Simulation summary

CdZnTe2 [P3m1], at 3 GPa | PBE | calculated band gap 0.98 eV
Sr2ZrPbO6 [#25] | LDA | calculated band gap 0.74 eV
Li2SrTaNbO7 [#107] | HSE06@PBE | calculated band gap 3.57 eV
1T-hafnium(IV) selenide [#164], -0.5% [11-20] uniaxial strain | PBEsol0 | calculated band gap 1.58 eV; vs measured: unstrained HfSe2 (P-3m1): band gap = 1.13 eV
alpha-PbO2-type stannic oxide [#60] | PBEsol (remark: doubtful) | calculated band gap 1.25 eV; vs measured: SnO2 (Pbcn): band gap = 3.74 eV (film, optical transmission)
Ru2Ni2Cu3Al7 [#99] | r2SCAN | calculated band gap 0.00 eV
ordered CdS0.5Te0.5 [#160], at 1 gigapascals | PBEsol | calculated band gap 0.00 eV
ordered Ga0.5Al1.5PN3 [#156] | PBE | calculated band gap 0.00 eV
CrO2 (chromium(IV) oxide) [#102] | LAK (remark: not the ground state) | calculated band gap 0.00 eV
shandite-type Ni3Sn2S2, at 20 gigapascals | rev-vdW-DF2 | calculated band gap 0.00 eV; vs measured: Ni3Sn2S2 (R-3m) at ambient pressure: band gap = 0 eV (metallic, no gap)
Ga2NAs [#115], under +1.5% shear between [001] and [110] | PBE | calculated band gap 0.00 eV
Sc3InGa2N6 [C2], on the lattice of Sc3InAl2N6 | HSE06 | calculated band gap 2.86 eV
In2AlP2As [#156] | HSE03 | calculated band gap 1.10 eV
ordered K0.5Na0.5H2N [#6], at 4.5 gigapascals | HSE06@PBE | calculated band gap 3.59 eV
ordered Cd0.5Hg0.5S0.5Se0.5 [#25] | r2SCAN | calculated band gap 0.33 eV
2H-chromium diselenide | rev-vdW-DF2 | calculated band gap 0.54 eV; vs measured: CrSe2 (1H (trigonal prismatic) monolayer, P63/mmc): band gap = 0.75 eV (monolayer, film, nanostructure, scanning tunneling spectroscopy)
YSc2In2N5 [#139] | r2SCAN+rVV10 | calculated band gap 0.72 eV
Y2GeO5 (yttrium oxyorthogermanate) [#15], (100) biaxial strain, ε = +2.4% | HSE06@PBE | calculated band gap 5.86 eV
LaC3O6H3 [R3m] | HSE06 | calculated band gap 5.96 eV
Hf2SnGeO8 [Cmmm], +1% biaxial strain in the (001) plane, other dimensions held | PBEsol | calculated band gap 1.83 eV
KBSi2O6 [P212121], -1.5% uniaxial strain along [001] | r2SCAN | calculated band gap 6.22 eV
GeS (germanium(II) sulfide), atomically thin sheet, biaxially strained in plane by -3% | PBEsol | calculated band gap 1.14 eV
ordered Hf0.5Zr0.5O2 [#31] | PBE | calculated band gap 3.74 eV
HoFe2Sn2 [#139] | PBEsol+U | calculated band gap 0.00 eV